{"formula": "Ti2CS", "sg": "P63/mmc", "expt.": "longitudinal speed of sound 8.2 km/s (hexagonal 211 MAX phase, ceramic, 300 K, ultrasonic echo-pulse), transverse speed of sound 5200 m/s (polycrystal), Debye temperature 611 K (211 MAX phase, calorimetric)", "xc": "AM05", "compressional wave velocity vp [km/s]": 9.01, "transverse sound speed cT [km/s]": 5.51, "ΘD [K]": 787}